Ge₂Si (P-3m1, trigonal) was studied in DFT-LDA, where its calculated direct band gap equals 0.279 eV. Experiment gives bulk NaVO3 (C2/c) a band gap of 3.1 eV (powder, 295 K, diffuse reflectance). Within HSE06 hybrid DFT, the (110) facet of α-sodium trioxovanadate(V) (13.8 Å thick film) is found to have a calculated direct band gap of 4.592 eV. The (100) surface of NaAg2Cl3 (I4/mmm) (9.7 Å film) was studied in HSE06 hybrid DFT, where its calculated direct band gap equals 3.002 eV. Within MS-B86bl, the (11-20) facet of In₃AlSb₄ (P3m1, trigonal) (6.8 Å thick film) is found to have a calculated direct band gap of 0.750 eV. ThOI₂ (R3m, rhombohedral) was studied in HSE12, where its calculated direct band gap equals 2.734 eV. Within HSE06 hybrid DFT, the (11-20) facet of tristrontium dibismuthide (P-3m1, trigonal) (14.1 Å thick film) is found to have a calculated direct band gap of 0.505 eV. Experimentally, bulk SiBiTe3 (R-3) has a band gap of 0.25 eV (infrared absorption edge). A freestanding sheet of SiBiTe₃ (P-31m, trigonal) (2 monolayers) was studied in PBEsol+D3, where its calculated direct band gap equals 1.236 eV. HgGaTeI (P3m1, trigonal) was studied in r2SCAN+D3(BJ), where its calculated direct band gap equals 1.226 eV. Within MS1, the (11-20) facet of HgPbO₃ (R-3, rhombohedral) (8.7 Å thick film) is found to have a calculated direct band gap of 0.345 eV. Within sX-LDA, the (001) facet of GeSi₅ (P2/c, monoclinic) (hydrogen-terminated film, 4.1 Å thick) is found to have a calculated direct band gap of 3.517 eV. Li₂AgAsS₄ (I-42m, tetragonal) was studied in HSE06 hybrid DFT, where its calculated direct band gap equals 3.042 eV and its reciprocal of the direction-averaged inverse hole effective mass equals 1.239 m_e. A sheet of TiCl2 (Fmm2) (4 layers) was studied in MS1, where its calculated direct band gap equals 1.285 eV. Ag₂AuGaF₆ (C2/m, monoclinic) was studied in r2SCAN+D3(BJ)-ATM, where its calculated direct band gap equals 1.880 eV. The (010) facet of Cd₂HgTe₃ (Cc, monoclinic) (6.9 Å thick film) was studied in DFT (PBEsol), where its calculated direct band gap equals 1.250 eV. Pb₇S₅Se₂ (P-1, triclinic) was studied in WC, where its calculated direct band gap equals 0.382 eV. pyroxene CaZnGe₂O₆ was studied in HISS, where its calculated direct band gap equals 5.714 eV.